With TPSS, we obtain for NbWS<sub>4</sub> in P-6m2, No. 187 (remark: doubtful) a density of states within about 0.4 eV of the Fermi level of 0.356 states/eV per atom.
Calculations on indium nitride (InN) in F-43m, No. 216 with PBE yield a volume of 16 Å³ per atom. Measurements on InN (P63mc) find a volume of 15.39 Å³/atom (diffraction).
With PBE, we obtain for a neutral Ga vacancy (V<sub>Ga</sub>) (site 4 of 5) in Ga<sub>5</sub>Al<sub>3</sub>As<sub>8</sub> in P3m1, No. 156 (48-atom cell) (remark: doubtful: the moment doesn't fit the electron count, so bands are partly filled on this k-mesh) a net spin moment of the cell of 0.547 μB and a largest spin moment on one atom of 0.053 μB.
Calculations on Ga<sub>7</sub>Al<sub>7</sub>Sb<sub>2</sub>As<sub>12</sub> in R3, No. 146 (far pair) with PET-OMat-S+D3(BJ) (machine-learned potential) yield an interaction energy of the pair (negative for attraction) of 0.077 eV.
With rev-vdW-DF2, we obtain for the (001) facet of WMo<sub>2</sub> in Fmmm, No. 69 (6.7 Å film) a density of states within about 0.2 eV of the Fermi level of 0.986 states/eV per atom.
With PET-OMat-S (machine-learned potential), we obtain for a neutral As vacancy in In3GaAs4 in P-43m (32-atom cell, from the pure elements) a formation energy of 2.1 eV.
With LDA, we obtain for a neutral Na vacancy in Na2MnCoAs2 in P-4m2 (24-atom cell) (remark: doubtful) a density of states within about 0.4 eV of the Fermi level of 0.512 states/eV per atom, a spin polarisation near the Fermi level of 11.82 %, a net spin moment of the cell of 5.933 μB and a largest spin moment on one atom of 2.886 μB.
With GFN1-xTB (tight binding), we obtain for Si5C7 in Cm a density of states within about 0.4 eV of the Fermi level of 0.146 states/eV per atom.
With PBE, we obtain for a neutral Ge antisite on the Si site (Ge<sub>Si</sub>) (site 3 of 8) in SnGe<sub>3</sub>Si<sub>8</sub> in P3m1, No. 156 (36-atom cell) a computed gap between filled and empty levels of 0.162 eV.
Calculations on a 2D sheet of Fe<sub>2</sub>P<sub>2</sub>S<sub>3</sub>Se<sub>3</sub> in Cm, No. 8 (1 layer) with rVV10 (remark: doubtful) yield a work function of 5.2 eV.
With PBEsol, we obtain for Mn substituting for Ti in rock-salt TiN in Fm-3m (1 in 16) a substitution energy of 3.6 eV.
With PBEsol, we obtain for FeNiP in P-62m, No. 189 a density of states within about 0.4 eV of the Fermi level of 0.625 states/eV per atom, a spin polarisation near the Fermi level of -52.73 % and a largest spin moment on one atom of 1.269 μB.
With r2SCAN, we obtain for the (110) facet of chalcopyrite copper indium diselenide (8.1 Å film) an electron affinity of 4.3 eV. In experiments on CuInSe2 (I-42d), the electron affinity is 4.58 eV.
Calculations on a Bi substitutional on Ge (Bi<sub>Ge</sub>) in GeSi<sub>7</sub> in P3m1, No. 156 (1 in 4) with r2SCAN yield a lattice constant a of 3.889 Å, a lattice constant c of 12.71 Å, a mean distance from the doped site to its 4 nearest neighbours of 2.620 Å and a change in volume per atom of 1.997 %.
With PBEsol, we obtain for the (11-20) facet of HfSiC<sub>2</sub> in R3m, No. 160 (6.6 Å film) a surface energy of 1.7 J/m².
Calculations on TiVMnFe in P4mm with AM05 (remark: doubtful: it includes the strain energy of another functional's geometry) yield a formation energy of -0.3 eV per atom.
Calculations on CuPt-ordered In<sub>2</sub>SbAs with PET-MAD-S 1.6 (machine-learned potential) yield a volume of 32 Å³ per atom.
Calculations on a neutral Ga vacancy (V<sub>Ga</sub>) (site 1 of 3) in InGa<sub>3</sub>O<sub>6</sub> in Cm, No. 8 (30-atom cell) with PBE yield a mean outward shift of the defect site's first shell of neighbours of 0.309 Å and a largest shift of a host atom of 0.773 Å.
Calculations on the (11-20) facet of SrCaO<sub>2</sub> in P-6m2, No. 187 (5.1 Å film) with PBE+D3(BJ) yield an electron affinity of 1.6 eV.
With PBEsol, we obtain for Ti<sub>2</sub>CN in Pmmn, No. 59 a volume of 10 Å³ per atom.
With r2SCAN, we obtain for an As substitutional on Si (As<sub>Si</sub>) in ditantalum silicide (Ta<sub>2</sub>Si) in Ibam, No. 72 (under -1% of biaxial strain in the (100) plane, 1 in 8) a density of states within about 0.4 eV of the Fermi level of 0.532 states/eV per atom.
With PBE, we obtain for the (0001) facet of InGaO<sub>3</sub> in R-3, No. 148 (19.1 Å film) a computed band gap of 1.5 eV. When bulk InGaO3 (β-Ga2O3 type, C2/m) is measured, the band gap is 3.3 eV (approximate).
Calculations on a neutral Ga antisite on the vanadium site (Ga<sub>V</sub>) in Mg<sub>2</sub>GaVP<sub>4</sub> in I-4, No. 82 (32-atom cell) with LDA yield a computed widest gap near the Fermi level of 0.311 eV and a computed gap between filled and empty levels of 0.000 eV.
With optB88-vdW, we obtain for a 2D sheet of HfZrS<sub>2</sub>Se<sub>2</sub> in Cm, No. 8 (1 layer) an electron affinity of 5.3 eV.